VAu₄ in I4/m, #87, (110) slab, d_slab = 13.6 Å by GGA-PBEsol -> computed VBM–CBM gap 0.00 eV
ordered Sn₀.₇₅Ge₀.₂₅O₂ in Cmmm, #65, Ga(Sn) defect (site 2 of 2), sublattice concentration 1/6 by vdW-DF2 (remark: doubtful: it includes the strain energy of another functional's geometry) -> substitutional energy 0.78 eV
zinc aluminate spinel in Fd-3m, #227, Liᵢ (q = 0) defect, 28 atoms per supercell, pure elements as reference by LDA -> defect formation enthalpy ΔHf 2.79 eV
CoAgSn₂ in Pmn2₁, #31 by GGA-PBE -> length of lattice vector a 3.337 Å, b lattice parameter 6.880 Å, cell length c 6.993 Å, crystal density 8.363 g cm⁻³, average nearest-neighbour interatomic distance 2.652 Å, shortest interatomic contact 2.576 Å
WSTe in P-3m1, #164, two-dimensional crystal, 2-layer by PW91 -> ionization potential (IP) 5.72 eV
AlGa₂N₃ in Imm2, #44, Vac(N) (q = 0) defect (next to 1 Al and 3 Ga), 30-atom supercell by r²SCAN -> net spin magnetization integrated over the cell 1 μB, largest local spin magnetic moment μ_spin 0.059 μB
ordered Sc₀.₇₅Al₀.₂₅N in R-3m, #166, Vac(Al) (q = 0) defect, 32-atom supercell by GGA-PBEsol (remark: doubtful: the moment doesn't fit the electron count, so bands are partly filled on this k-mesh) -> computed largest energy gap near the Fermi level 0.394 eV, computed HOMO-LUMO gap 0.000 eV
ordered Si₁.₅Ge₀.₅C in C2, #5 by r²SCAN (remark: doubtful: it includes the strain energy of another functional's geometry) -> formation enthalpy 0.09 eV atom⁻¹
Pd₆AlBBi in P-6, #174 by r²SCAN -> length of lattice vector a 7.065 Å, cell length c 3.130 Å
ordered Sn₀.₅Si₀.₅O₂ in P-42₁m, #113, (100) slab, d_slab = 6.7 Å by GGA-PBE (remark: doubtful: it includes the strain energy of another functional's geometry) -> specific surface energy 0.91 J m-2
SrHfZn₂ in P4/mmm, #123 by MACE-MPA-0 (machine-learned potential) -> formation enthalpy -0.10 eV atom⁻¹
Al₂NP in P3m1, #156 by LDA (remark: doubtful) -> elastic constant C44 54.55 GPa, ν_VRH 0.279, Vickers hardness (empirical model) 9.322 GPa, longitudinal wave velocity of the polycrystalline aggregate 8.451 km s⁻¹, polycrystalline shear wave velocity 4.682 km s⁻¹, ΘD (elastic) 635.6 K
CoAl, (110) film, about 10 Å thick, with Ti for the outermost Al by GGA-PBE -> electronic density of states near the Fermi level (within about 0.2 eV) 0.973 states/eV per atom
Cd4ZnS5 in Cm by GGA-PBEsol -> average volume per atom 23.4 Å3/atom
CrFe₂Al in Fm-3m, #225, Cr(Fe) (q = 0) defect, 32-atom supercell by GGA-PBEsol -> mean radial displacement of the defect's first coordination shell (positive outward) -0.009 Å, maximum host-atom displacement Δr_max 0.048 Å
CuBiOTe in P4/nmm, #129, (100) slab, d_slab = 4.0 Å by PBE+rVV10L -> computed VBM–CBM gap 0.00 eV [expt.: bulk CuBiOTe (P4/nmm): band gap = 0.4 eV (optical measurement)]
Ga2SeS in P-6m2, neutral F interstitial, 32-atom cell by PBE+D3(BJ) -> maximum host-atom displacement Δr_max 0.739 Å
GeSi₈C₃ in P3m1, #156, Vac(Si) (q = 0) defect (site 6 of 8), 36-atom supercell by GFN1-xTB (tight binding) -> electronic density of states near the Fermi level (within about 0.4 eV) 0.149 states/eV per atom
HfGeSi₄N₈ in I-4, #82 by GGA-PBEsol (remark: doubtful) -> directionally averaged hole effective mass (harmonic mean) 2.237 m_0
L12 TaCo3 in Pm-3m, (111) surface, 4.1 Å film by WC -> computed VBM–CBM gap 0.00 eV
NbMo₅ in P2/m, #10, (100) slab, d_slab = 11.0 Å by GGA-PBE -> vacuum work function 3.90 eV
Cu2O in Pn-3m, (111) surface, 9.9 Å film by HSE06 -> ionization potential (IP) 5.76 eV [expt.: ionisation energy = 5.78 eV ((111) face, 90 K, 6 eV laser photoemission)]
NaLi₂N₃C₃O₃ in Cm, #8 by GGA-PBE -> static dielectric constant κ 7.9
Bi2Te2Se in R-3m, sheet, 1 layer by r²SCAN -> EA 4.37 eV